## Ba3SrO8 (space group Immm)
r²SCAN results
crystallographic density D$_{x}$: 5.438 g cm⁻³
mean distance to the closest neighbouring atom: 1.875 Å
length of lattice vector a: 5.304 Å
unit-cell parameter b: 6.819 Å
lattice constant c: 10.60 Å
average bond length from Ba to its 10 closest atoms: 2.754 Å

## BaLa2Pt (space group R3m)
BLYP results
remark: doubtful: it includes the strain energy of another functional's geometry
formation energy from the elements: -0.66 eV/atom

## tetragonal intermetallic Hf$_{3}$Nb$_{5}$Ru$_{4}$ (space group I4/mmm, No. 139), +2% uniaxial deformation along [001], cell otherwise fixed
vdW-DF results
D(E) averaged from about 0.4 eV below to about 0.4 eV above E$_{F}$: 0.830 states/eV per atom

## orthorhombic scandium tin niobium oxide ScSn$_{2}$NbO$_{6}$ (space group Amm2, No. 38)
GGA-PBEsol results
static relative permittivity: 37.9

## RuRh2In2Ga (space group I4/mmm)
PET-OMat-S (machine-learned potential) results
atomic volume: 16.0 Å3/atom

## cubic intermetallic LiTaOsPb (space group F$\bar{4}$3m, No. 216)
MS0 results
conduction-band effective mass: 0.46 mₑ

## orthorhombic intermetallic NbRuPdCu (space group Pmmm, No. 47)
r²SCAN results
remark: without LO-TO splitting
highest-frequency Γ mode without LO–TO splitting: 229 cm^-1

## triclinic intermetallic Ta$_{2}$CoRh$_{3}$ (space group P$\bar{1}$, No. 2)
r²SCAN results
D(E) averaged from about 0.4 eV below to about 0.4 eV above E$_{F}$: 0.622 states/eV per atom
highest phonon frequency at q = 0 for the cell used in the calculation: 237.1 cm^-1
energy relative to the composition-weighted average of TaRh$_{2}$ and TaCo$_{2}$ in their C2/m forms: 37.92 meV per atom

## tetragonal intermetallic Ta$_{4}$Nb$_{2}$MoW$_{5}$ (space group I4mm, No. 107)
GGA-PBEsol results
atomic volume: 16.5 Å3/atom

## tetragonal intermetallic Rh$_{4}$Zn$_{3}$Al (space group I4/mmm, No. 139)
SevenNet-l3i5 (machine-learned potential) results
lowest optical-branch frequency at the BZ center (negative for an imaginary mode): 118.9 cm^-1

## tetragonal magnesium zinc oxide MgZnO$_{2}$ (space group P$\bar{4}$m2, No. 115), +2% uniaxial deformation along [001], cell otherwise fixed
GGA-PBEsol results
energy relative to the unstrained structure: 1.570 meV per atom
applied uniaxial stress (σ > 0 for tension): 2.932 GPa

## L12 VPd$_{3}$
r2SCAN+rVV10 results
D(E) averaged from about 0.4 eV below to about 0.4 eV above E$_{F}$: 0.944 states/eV per atom
spin polarization around the Fermi energy: 62.21 %
largest local spin magnetic moment μ$_{spin}$: 1.627 Bohr magnetons

## perovskite GdScO$_{3}$, under uniaxial strain of +2% in the [100] direction
GGA-PBEsol results
largest local spin magnetic moment μ$_{spin}$: 6.850 Bohr magnetons
energy relative to the unstrained structure: 3.583 meV per atom
applied uniaxial stress (σ > 0 for tension): 4.692 GPa

## trigonal lanthanum copper indium oxide LaCu$_{2}$InO$_{4}$ (space group P$\bar{3}$m1, No. 164)
HSE results
atomic volume: 16.0 Å3/atom

## monoclinic Bi1 In6 Sb1 Te4 (space group C2/m, No. 12)
r²SCAN results
formation energy from the elements: -0.28 eV/atom

## rhombohedral barium lanthanum tantalum oxide Ba$_{2}$LaTaO$_{6}$ (space group R$\bar{3}$, No. 148), under uniaxial strain of +2.4% in the [1$\bar{1}$00] direction
GGA-PBEsol results
remark: doubtful: the cells may differ in a second way, such as a distortion that only some of them made, so their differences needn't come from the stated change
applied uniaxial stress (σ > 0 for tension): 2.817 GPa

## InGa6P7 (space group R3m)
GGA-PBEsol results
remark: doubtful
average high-frequency dielectric constant: 10.82
lattice thermal conductivity (κ$_{xx}$ + κ$_{yy}$ + κ$_{zz}$)/3 at 300 K: 41.51 W/mK
lattice thermal conductivity perpendicular to the c axis at 300 K: 48.52 W/mK
κ$_{L}$ along the c axis at 300 K: 27.48 W/mK
orientation-averaged phonon thermal conductivity at 300 K for isotopically pure material: 44.29 W/mK
long-wavelength refractive index n$_{∞}$ averaged over polarisation directions: 3.289

## 2H-WTe$_{2}$ (space group P6$_{3}$/mmc, No. 194), under uniaxial strain of -0.8% in the [0001] direction
r2SCAN+rVV10 results
remark: without LO-TO splitting
highest-frequency Γ mode without LO–TO splitting: 247 cm^-1

## YLiAu4 (space group R3m)
PET-MAD-S 1.6 (machine-learned potential) results
lowest optical-branch frequency at the BZ center (negative for an imaginary mode): 42.14 cm^-1

## trigonal scandium indium gallium nitride Sc$_{2}$InGaN$_{4}$ (space group P3m1, No. 156), under uniaxial strain of +0.8% in the [0001] direction
DD-r2SCANH results
calculated minimum direct energy gap: 2.632 eV

## Rb2ZrCl4Br2 (space group I4/mmm)
HSE results
calculated E$_{g}$: 4.32 eV
lab value: Rb2ZrCl4Br2 (alloy, Fm-3m): optical gap 3.78 eV (optical band gap)

## orthorhombic tantalum titanium silicide TaTi$_{3}$Si$_{4}$ (space group Pmm2, No. 25)
LDA results
calculated E$_{g}$: 0.00 eV

## orthorhombic Ca1 Cl3 Cs2 I1 (space group Immm, No. 71)
r2SCAN+D3(BJ) results
remark: doubtful: the cell and its end members may not have kept one structure
energy relative to the composition-weighted average of Cs$_{2}$CaI$_{4}$ and Cs$_{2}$CaCl$_{4}$ in their I4/mmm forms: 66.45 meV per atom

## double perovskite Ba$_{2}$ErBiO$_{6}$, lattice fixed to that of Ba$_{2}$ErSbO$_{6}$
LDA+U results
largest local spin magnetic moment μ$_{spin}$: 2.931 Bohr magnetons